{"formula": "Ir7Pt", "sg": "P-1, No. 2", "xc": "PBE", "lattice parameter a [Å]": 2.747, "b [Å]": 4.754, "lattice constant c [Å]": 9.106}
{"formula": "Ga2NP", "sg": "P3m1, No. 156", "xc": "PBE", "lattice parameter a [Å]": 3.555, "lattice constant c [Å]": 5.900, "density [g/cm^3]": 4.744, "avg. NN distance r_NN [Å]": 2.090, "minimum atomic pair distance r_min [Å]": 1.978}
{"formula": "InGaAlN3", "sg": "P3m1, No. 156", "case": "carbon substitutional on nitrogen (next to 1 Al and 3 Ga), 16.7% C", "xc": "PBEsol", "lattice parameter a [Å]": 3.264, "lattice constant c [Å]": 16.40, "mean dopant-site bond length (CN = 4) [Å]": 2.029, "ΔV/V (per-atom volumes) [%]": 1.843}
{"formula": "LaPd2Ga3", "sg": "P6/mmm, No. 191", "measured": "a = 5.444, c = 4.276 Å (diffraction)", "xc": "r2SCAN", "lattice parameter a [Å]": 5.431, "lattice constant c [Å]": 4.305}
{"formula": "LiNiGa2", "sg": "Fm-3m, No. 225", "xc": "r2SCAN", "lattice parameter a [Å]": 5.837}
{"formula": "wurtzite CdTe", "sg": "P63mc", "case": "Bi substituting for Te, under -3% of biaxial strain in the (0001) plane, 12.5% Bi", "xc": "PBE", "lattice parameter a [Å]": 4.535, "lattice constant c [Å]": 7.942, "mean dopant-site bond length (CN = 4) [Å]": 2.868, "ΔV/V (per-atom volumes) [%]": 1.327}
{"formula": "SnSi3Ge4", "sg": "Pmm2, No. 25", "xc": "PBEsol", "lattice parameter a [Å]": 4.012, "b [Å]": 8.036, "lattice constant c [Å]": 5.663}
{"formula": "TiSTe", "sg": "P3m1, No. 156", "xc": "rVV10", "lattice parameter a [Å]": 3.622, "lattice constant c [Å]": 6.310, "density [g/cm^3]": 4.807, "avg. NN distance r_NN [Å]": 2.560, "average layer-to-layer distance [Å]": 6.310}